First-principles data

Within PBE, ordered ZnS0.5Se0.25Te0.25 (space group P3m1, No. 156) (P3m1-type order, 10% pairs of dissimilar atoms) is found to have a computed energy band gap of 0.25 eV.
CsCdF2I (space group Pmmm) was studied in HSE06@PBE, where its computed energy band gap equals 3.12 eV.
TlCaF3 (space group Pm-3m) was studied in PBE0@PBE, where its computed energy band gap equals 6.57 eV.
Within mBJ, ordered Ge0.5Si2.5N4 (space group Pm, No. 6) (-1% isotropic strain within the (001) plane) is found to have a computed energy band gap of 5.64 eV.
Within MS2, ordered Mg0.5Cd0.5GaAlO4 (space group Imm2, No. 44) (-1% uniaxial deformation along [100]) is found to have a computed energy band gap of 3.05 eV.
Within optB86b-vdW, ordered In0.5Ga0.5N (space group R3m, No. 160) is found to have a computed energy band gap of 0.15 eV. Experimentally, In0.5Ga0.5N (alloy, wurtzite, P63mc) has a band gap of 1.75 eV (film, 295 K, optical absorption).
Within HSE06@PBE, ordered MoS0.5SeTe0.5 (space group P3m1, No. 156) (+0.5% isotropic strain within the (0001) plane) is found to have a computed energy band gap of 0.80 eV.
elemental silicon (Si) was studied in GW (G0W0@PBE), where its computed energy band gap equals 1.08 eV. Experiment gives it a band gap of 1.1 eV (bulk).
Within LDA, ZnTlY3P4 (space group P-43m, No. 215) (at 2 gigapascals) is found to have a computed energy band gap of 0.64 eV.
NiBr2 (space group R-3m) was studied in rev-vdW-DF2, where its computed energy band gap equals 0.43 eV. In experiments on it, the band gap is 3.5 eV (single crystal, 100 K, photoconductivity).
Within HSE06, ordered AgTa0.5Nb0.5O3 (space group R-3, No. 148) is found to have a computed energy band gap of 2.84 eV.
alpha-PbO (space group P4/nmm) was studied in vdW-DF2, where its computed energy band gap equals 1.55 eV. Measurements on PbO (P4/nmm) find a band gap of 1.9 eV (litharge (α, tetragonal)).
AsTaS4 (space group Cmmm, No. 65) was studied in PBEsol, where its computed energy band gap equals 0.00 eV.
YGe2InTe5 (space group P3m1, No. 156) (-1% isotropic strain within the (0001) plane) was studied in HSE06@PBE, where its computed energy band gap equals 0.33 eV.
HfCaRb2Se4 (space group C2/m, No. 12) (+3.6% uniaxial deformation along [100]) was studied in PBEsol, where its computed energy band gap equals 0.80 eV.
Ruddlesden-Popper Sr2SnO4 (space group I4/mmm) (-2% biaxial strain in the (001) plane) was studied in HSE06@PBE, where its computed energy band gap equals 4.75 eV. In the lab, unstrained Sr2SnO4 (Cmce) shows an optical gap of 4.6 eV (roughly, at an unstated temperature, by optical absorption).
Within HSE06@PBE, Na2GeO3 (space group Cmc21) (at 15 GPa) is found to have a computed energy band gap of 5.54 eV.
ordered Mg0.5Zn0.5GeO3 (space group R3, No. 146) was studied in r2SCAN+rVV10, where its computed energy band gap equals 3.83 eV.
AgCu2Ni (space group P4/mmm, No. 123) was studied in r²SCAN, where its computed energy band gap equals 0.00 eV.
Ta2CSi (space group R-3m, No. 166) was studied in PBEsol, where its computed energy band gap equals 0.00 eV.
Nb6W (space group Fmmm, No. 69) (-2.4% uniaxial deformation along [100]) was studied in PBE, where its computed energy band gap equals 0.00 eV.
Within WC, Na3ScF6 (space group Fm-3m) (on the lattice of Na3AlF6) is found to have a computed energy band gap of 6.35 eV.
ordered In0.25Ga0.5Al0.25Sb (space group R3m, No. 160) was studied in HSE06, where its computed energy band gap equals 0.58 eV.
lithium gallium disulfide (LiGaS2) (space group P-3m1, No. 164) (+3% biaxial (0001) strain at constant perpendicular cell length) was studied in GLLB-SC, where its computed energy band gap equals 2.86 eV. In experiments on unstrained LiGaS2 (Pna21), the band gap is 4.15 eV.